PW91 predicts that auricupride (AuCu3) has a volume per atom of 13.7 Å^3/atom. Experimentally, it has a volume of 13.08 Å³/atom (diffraction).

optB88-vdW gives Ba2TiNbO6 in P4/mmm a volume per atom of 13.5 Å^3/atom.

PBEsol predicts that B1 lanthanum monotelluride has a volume per atom of 32.5 Å^3/atom. As measured, it has a volume of 33.11 Å³/atom (diffraction).

CHGNet 0.3.0 (machine-learned potential) predicts that K3Cl2Br in P-3m1 (+2% biaxial strain in the (0001) plane) has a volume per atom of 29.5 Å^3/atom.

PBEsol predicts that LiI in P63mc has a volume per atom of 31.8 Å^3/atom. Measurements on LiI (Fm-3m) find a volume of 27.00 Å³/atom (diffraction).

r2SCAN gives Ti6ZnAlC2 in P4/mmm a volume per atom of 14.4 Å^3/atom.

PBE predicts that Ca3TiCAs2 in P-6m2 (at 1 GPa) (remark: not the ground state) has a volume per atom of 22.8 Å^3/atom.

MACE-MPA-0 (machine-learned potential) gives MoOsSe2Te2 in P2/m a volume per atom of 21.9 Å^3/atom.

PET-OMAD-S+D3(BJ) (machine-learned potential) predicts that CuGaPCl in I2_12_12_1 has a volume per atom of 19.4 Å^3/atom.

SevenNet-0+D3(BJ) (machine-learned potential) predicts that In2Ga2SSe3 in P3m1 has a volume per atom of 26.4 Å^3/atom.

PBE gives Ag2TaNbS6 in P4/m (at a pressure of 6 GPa) a volume per atom of 19.2 Å^3/atom.

PBE gives HfZrTi2O8 in I-4 ((001)-plane biaxial strain: +1.2%) a volume per atom of 11.1 Å^3/atom.

PET-OMAD-S (machine-learned potential) gives Ga3AsSb2 in P3m1 a volume per atom of 26.5 Å^3/atom.

SevenNet-0 (machine-learned potential) gives Cr2WMoN4 in Pmm2 ((001)-plane biaxial strain: -0.75%) a volume per atom of 9.4 Å^3/atom.

MACE-MPA-0 (machine-learned potential) gives Pb3HfTi2O9 in P4/mmm a volume per atom of 13.2 Å^3/atom.

rigid-ion Morse (force field) predicts that SrCaTi2O6 in Cmmm ((001)-plane biaxial strain: +2%) has a volume per atom of 12.0 Å^3/atom.

PBEsol gives KF in Fm-3m (at 5 GPa) a volume per atom of 16.7 Å^3/atom. As measured, KF (Fm-3m) at ambient pressure has a volume of 19.11 Å³/atom (diffraction).

rev-vdW-DF2 predicts that 2H-niobium disulphide in P6_3/mmc (at a pressure of 8 GPa) has a volume per atom of 17.3 Å^3/atom.

PBEsol predicts that ordered AlAs0.25Sb0.75 in Cmmm has a volume per atom of 20.6 Å^3/atom.

rigid-ion Morse (force field) gives c-zirconium dioxide (at a pressure of 2.5 GPa) a volume per atom of 10.9 Å^3/atom. Experimentally, ZrO2 (Fm-3m) at ambient pressure has a volume of 11.34 Å³/atom (diffraction).

MACE-MPA-0 (machine-learned potential) predicts that Cu2InScO4 in P-3m1 has a volume per atom of 13.7 Å^3/atom.

optB88-vdW gives Sr2TiHfO6 in P4/mmm (at a pressure of 6 GPa) a volume per atom of 12.8 Å^3/atom.

LAK predicts that ordered AlAs0.75Sb0.25 in Pmm2 ((100)-plane biaxial strain: -2.4%) has a volume per atom of 24.3 Å^3/atom.

PBEsol gives V2GeO4F2 in Pnma a volume per atom of 11.2 Å^3/atom. In experiments on it, the volume is 11.33 Å³/atom (diffraction).

r2SCAN+D3(BJ) predicts that W2SSe3 in C2/m has a volume per atom of 19.9 Å^3/atom.

PBE predicts that layered LiTiO2 in R-3m (+0.8% uniaxial strain along [1-100]) has a volume per atom of 9.3 Å^3/atom.

AM05 gives paraelectric LiNbO3 in R-3c a volume per atom of 10.6 Å^3/atom. Experiment gives it a volume of 10.29 Å³/atom (diffraction).

PBEsol predicts that W2CuAl5 in P4/mmm has a volume per atom of 14.5 Å^3/atom.

RPBE predicts that Si4Ge3C in P-43m has a volume per atom of 18.7 Å^3/atom.

PET-OMat-S (machine-learned potential) predicts that WRuAl3 in I4mm has a volume per atom of 14.6 Å^3/atom.

optB88-vdW gives PdPt2Ni in Pmmm a volume per atom of 14.5 Å^3/atom.

LDA gives MgPb2O3 in P4mm a volume per atom of 17.1 Å^3/atom.